Compound, Space group, Case, measured, Functional, Remark, Calculated band gap [eV]
Na4GaCl5, C2/m, -2% biaxial strain in the (001) plane, -, LDA, -, 3.60
Ga8P4As3Sb, P3m1, uniaxially strained by +2% along [11-20], -, LDA, -, 0.00
Mn5Ir, Amm2, -, -, PBEsol, -, 0.00
Na2ScTiO4, P2/m, +0.8% biaxial strain in the (001) plane, -, r2SCAN, doubtful, 0.00
GaSCl, Amm2, "(001) biaxial strain, ε = -0.75%", -, HSE12, -, 4.31
Sn3Cu2AgS8, R-3m, -, -, HSE06, -, 0.00
Li3VO4, P2/c, -2% uniaxial strain along [010], "unstrained Li3VO4 (Pmn21): optical gap 3.87 eV (single crystal, UV-visible transmission edge)", HSE06, -, 3.75
Co6Cu, C2/m, -, -, r2SCAN, -, 0.00
K2Cu2STe, Amm2, -, -, PBEsol, -, 1.27
TiWS2Se2, P-3m1, "+1% (0001) biaxial strain, out-of-plane dimension fixed", -, r2SCAN, -, 0.00
TaTi3P4, C2, under 4 GPa pressure, -, BEEF-vdW, -, 0.00
hexagonal SrNiO3, P63/mmc, -1.5% uniaxial strain along [1-100], -, HSE06, -, 3.13
Ag2FeCuP2O8, P-4, "uniaxial [001] strain of +3%, laterally clamped", -, PBEsol, -, 0.00
CsMg2Hg2As3, Pmmm, -, -, SCAN0, -, 1.22
ZrSn2PtS8, P3m1, +1% uniaxial strain along [1-100], -, HSE06, -, 1.36
WRh2Al, P4/mmm, "(100) biaxial strain, ε = -1%", -, r2SCAN, -, 0.00
CdIn2S4 (cadmium indium sulfide), R-3m, using the CdBi2S4 cell parameters, "unstrained CdIn2S4 (Fd-3m): band gap 2.35 eV (single crystal, room-temperature optical absorption)", LDA (VWN), -, 0.54
MgHgZn2Te4, Amm2, "(010) biaxial strain, ε = -1%", -, HSE06, -, 1.37
SrMg2InGe, I4mm, under 1.5 GPa pressure, -, optB88-vdW, -, 0.00
Sb2AsS2, C2/m, "(100) biaxial strain, ε = +1.5%", -, r2SCAN, -, 0.57
chalcopyrite cadmium germanium arsenide, I-42d, "(110) biaxial strain, ε = -1.5%", unstrained CdGeAs2 (I-42d): band gap 0.57 eV, HSE06, -, 0.62
CsNa2SbSe4, I-42m, uniaxially strained by +1.6% along [100], -, HSE06, -, 2.73
YPd4Cu2Si, R-3m, +1.5% biaxial strain in the (0001) plane, -, r2SCAN, -, 0.00
TlRbLi2TeSe, Pm, "(001) biaxial strain, ε = +3%", -, HSEsol, -, 1.90